DFT results

At the HSEsol level, BeAl6O10 in P21/c shows a ΔH_f of -3.22 eV per atom. As measured, BeAl6O10 (phase not stated) has a formation enthalpy of -1344.9 kcal/mol (298 K).
At the PBEsol level, Heusler Ru2HfSn in Fm-3m shows a ΔH_f of -0.62 eV per atom.
According to r²SCAN, cubic GaV₄S₈ has a cell volume per atom of 17.6 Å^3/atom. As measured, GaV4S8 (F-43m) has a volume of 17.34 Å³/atom (diffraction).
According to r²SCAN, K₄Si₂₃ clathrate has a ΔH_f of -0.03 eV per atom.